{"formula": "CoNi₃Ge₂Si₂", "sg": "Pmm2, #25", "case": "-3.6% uniaxial strain along [010]", "xc": "r²SCAN", "volume [Å³/atom]": 12.0}
{"formula": "VSi₄C₄Sn", "sg": "P3m1, #156", "xc": "GGA-PBE", "volume [Å³/atom]": 13.1}
{"formula": "WNbS4", "sg": "P-6m2", "xc": "rev-vdW-DF2", "volume [Å³/atom]": 18.6}
{"formula": "tungsten disulfide", "sg": "P2₁/c, #14", "case": "-1% uniaxial strain along [001]", "xc": "AM05", "volume [Å³/atom]": 16.6, "experiment": "unstrained WS2 (R3m): volume = 17.74 Å³/atom (diffraction)"}
{"formula": "CZTSe", "sg": "I-42m, #121", "case": "-1.6% biaxial strain in the (110) plane", "xc": "GGA-PBEsol", "volume [Å³/atom]": 22.3, "experiment": "unstrained Cu2ZnSnSe4 (I-42m): volume = 22.93 Å³/atom (diffraction)"}
{"formula": "KSrHfBiO6", "sg": "F-43m", "xc": "PET-OMAD-S+D3(BJ) (machine-learned potential)", "volume [Å³/atom]": 13.8}
{"formula": "SrNi₂As₂", "sg": "I4/mmm, #139", "xc": "PET-MAD-S 1.6 (machine-learned potential)", "volume [Å³/atom]": 18.1}
{"formula": "orthorhombic CaCl2", "sg": "Pnnm", "xc": "PET-OMAD-S (machine-learned potential)", "volume [Å³/atom]": 27.7, "experiment": "volume = 28.09 Å³/atom (diffraction)"}
{"formula": "PbSn", "sg": "I-4m2, #119", "xc": "PET-MAD-S 1.6 (machine-learned potential)", "volume [Å³/atom]": 30.3}
{"formula": "W2MoGeSi5", "sg": "Cm", "case": "+3% uniaxial strain along [001]", "xc": "GGA-PBE", "volume [Å³/atom]": 14.2}
{"formula": "PbWS₂Se₂", "sg": "P2/m, #10", "case": "+0.8% uniaxial strain along [001]", "xc": "rev-vdW-DF2", "volume [Å³/atom]": 23.0}
{"formula": "CoNi₃Si₈", "sg": "Cmmm, #65", "case": "+1% biaxial strain in the (001) plane", "xc": "MACE-MPA-0 (machine-learned potential)", "volume [Å³/atom]": 13.4}